{"formula": "AlVO4", "sg": "C2/m", "xc": "a learned potential, harmonic, on a structure that the potential relaxed and DFT didn't", "lowest optical phonon at Γ (negative if imaginary) by a learned potential [cm⁻¹]": 147, "highest phonon at Γ without the LO shift by a learned potential [cm⁻¹]": 986, "lowest phonon among the waves that double the cell (negative if imaginary) by a learned potential [cm⁻¹]": 89, "most imaginary phonon (negative, or 0 if there is none) by a learned potential [cm⁻¹]": 0, "top of the phonon spectrum by a learned potential [cm⁻¹]": 1074, "mean phonon frequency by a learned potential [cm⁻¹]": 462}
{"formula": "Ba2SrIr2O9", "sg": "P63/mmc", "xc": "a learned potential, harmonic, on a structure that the potential relaxed and DFT didn't", "lowest optical phonon at Γ (negative if imaginary) by a learned potential [cm⁻¹]": 38, "highest phonon at Γ without the LO shift by a learned potential [cm⁻¹]": 776, "lowest phonon among the waves that double the cell (negative if imaginary) by a learned potential [cm⁻¹]": 20, "most imaginary phonon (negative, or 0 if there is none) by a learned potential [cm⁻¹]": 0, "top of the phonon spectrum by a learned potential [cm⁻¹]": 776, "mean phonon frequency by a learned potential [cm⁻¹]": 314}
{"formula": "OsSiTe", "sg": "Pmn21", "case": "element: Te", "xc": "a learned potential, harmonic, on a structure that the potential relaxed and DFT didn't", "lowest optical phonon at Γ (negative if imaginary) by a learned potential [cm⁻¹]": 109, "highest phonon at Γ without the LO shift by a learned potential [cm⁻¹]": 450, "lowest phonon among the waves that double the cell (negative if imaginary) by a learned potential [cm⁻¹]": 69, "most imaginary phonon (negative, or 0 if there is none) by a learned potential [cm⁻¹]": 0, "top of the phonon spectrum by a learned potential [cm⁻¹]": 472, "mean phonon frequency by a learned potential [cm⁻¹]": 213}
{"formula": "Y2ThRu6", "sg": "C2/c", "xc": "PET-MAD, harmonic, on a structure that the potential relaxed and DFT didn't", "lowest optical phonon at Γ (negative if imaginary) by a learned potential [cm⁻¹]": 41, "highest phonon at Γ without the LO shift by a learned potential [cm⁻¹]": 240, "lowest phonon among the waves that double the cell (negative if imaginary) by a learned potential [cm⁻¹]": 22, "most imaginary phonon (negative, or 0 if there is none) by a learned potential [cm⁻¹]": 0, "top of the phonon spectrum by a learned potential [cm⁻¹]": 243, "mean phonon frequency by a learned potential [cm⁻¹]": 129}
{"formula": "TaP (tantalum monophosphide)", "sg": "P63/mmc", "xc": "a learned potential, harmonic, on a structure that the potential relaxed and DFT didn't", "lowest optical phonon at Γ (negative if imaginary) by a learned potential [cm⁻¹]": 121, "highest phonon at Γ without the LO shift by a learned potential [cm⁻¹]": 399, "lowest phonon among the waves that double the cell (negative if imaginary) by a learned potential [cm⁻¹]": -51, "most imaginary phonon (negative, or 0 if there is none) by a learned potential [cm⁻¹]": -51, "top of the phonon spectrum by a learned potential [cm⁻¹]": 399, "lab value": "TaP (I41md): highest zone-centre phonon = 411 cm⁻¹ (single crystal, Raman at room temperature)"}
{"formula": "Cs2CaGeI6", "sg": "Fm-3m", "case": "at: L", "xc": "a learned potential, harmonic, on a structure that the potential relaxed and DFT didn't", "lowest optical phonon at Γ (negative if imaginary) by a learned potential [cm⁻¹]": -23, "highest phonon at Γ without the LO shift by a learned potential [cm⁻¹]": 192, "lowest phonon among the waves that double the cell (negative if imaginary) by a learned potential [cm⁻¹]": -22, "most imaginary phonon (negative, or 0 if there is none) by a learned potential [cm⁻¹]": -23, "top of the phonon spectrum by a learned potential [cm⁻¹]": 213, "lowest phonon at L (negative if imaginary) by a learned potential [cm⁻¹]": 10}
{"formula": "BiCuSe2", "sg": "Fd-3m", "case": "element: Cu", "xc": "a learned potential, harmonic, on a structure that the potential relaxed and DFT didn't", "lowest optical phonon at Γ (negative if imaginary) by a learned potential [cm⁻¹]": 27, "highest phonon at Γ without the LO shift by a learned potential [cm⁻¹]": 164, "lowest phonon among the waves that double the cell (negative if imaginary) by a learned potential [cm⁻¹]": -34, "most imaginary phonon (negative, or 0 if there is none) by a learned potential [cm⁻¹]": -34, "top of the phonon spectrum by a learned potential [cm⁻¹]": 173}
{"formula": "In2TiSe5", "sg": "P-1", "xc": "a learned potential, harmonic, on a structure that the potential relaxed and DFT didn't", "lowest optical phonon at Γ (negative if imaginary) by a learned potential [cm⁻¹]": 36, "highest phonon at Γ without the LO shift by a learned potential [cm⁻¹]": 285, "lowest phonon among the waves that double the cell (negative if imaginary) by a learned potential [cm⁻¹]": 22, "most imaginary phonon (negative, or 0 if there is none) by a learned potential [cm⁻¹]": 0, "top of the phonon spectrum by a learned potential [cm⁻¹]": 306, "mean phonon frequency by a learned potential [cm⁻¹]": 140}
{"formula": "Li2TiS3", "sg": "R-3", "xc": "PET-MAD, harmonic, on a structure that the potential relaxed and DFT didn't", "lowest optical phonon at Γ (negative if imaginary) by a learned potential [cm⁻¹]": 87, "highest phonon at Γ without the LO shift by a learned potential [cm⁻¹]": 429, "lowest phonon among the waves that double the cell (negative if imaginary) by a learned potential [cm⁻¹]": 10, "most imaginary phonon (negative, or 0 if there is none) by a learned potential [cm⁻¹]": 0, "top of the phonon spectrum by a learned potential [cm⁻¹]": 440, "mean phonon frequency by a learned potential [cm⁻¹]": 233}
{"formula": "Re3NiSi4", "sg": "R3", "xc": "a learned potential, harmonic, on a structure that the potential relaxed and DFT didn't", "lowest optical phonon at Γ (negative if imaginary) by a learned potential [cm⁻¹]": 120, "highest phonon at Γ without the LO shift by a learned potential [cm⁻¹]": 461, "lowest phonon among the waves that double the cell (negative if imaginary) by a learned potential [cm⁻¹]": 86, "most imaginary phonon (negative, or 0 if there is none) by a learned potential [cm⁻¹]": 0, "top of the phonon spectrum by a learned potential [cm⁻¹]": 476, "mean phonon frequency by a learned potential [cm⁻¹]": 246}
{"formula": "Li5Mg2Nb5Au6Sn2", "sg": "P4/mmm", "xc": "a learned potential, harmonic, on a structure that the potential relaxed and DFT didn't", "lowest optical phonon at Γ (negative if imaginary) by a learned potential [cm⁻¹]": 21, "highest phonon at Γ without the LO shift by a learned potential [cm⁻¹]": 426, "lowest phonon among the waves that double the cell (negative if imaginary) by a learned potential [cm⁻¹]": -28, "most imaginary phonon (negative, or 0 if there is none) by a learned potential [cm⁻¹]": -28, "top of the phonon spectrum by a learned potential [cm⁻¹]": 428}
{"formula": "Ta3WOsB2", "sg": "Amm2", "xc": "a learned potential, harmonic, on a structure that the potential relaxed and DFT didn't", "lowest optical phonon at Γ (negative if imaginary) by a learned potential [cm⁻¹]": 105, "highest phonon at Γ without the LO shift by a learned potential [cm⁻¹]": 642, "lowest phonon among the waves that double the cell (negative if imaginary) by a learned potential [cm⁻¹]": 56, "most imaginary phonon (negative, or 0 if there is none) by a learned potential [cm⁻¹]": 0, "top of the phonon spectrum by a learned potential [cm⁻¹]": 682, "mean phonon frequency by a learned potential [cm⁻¹]": 279}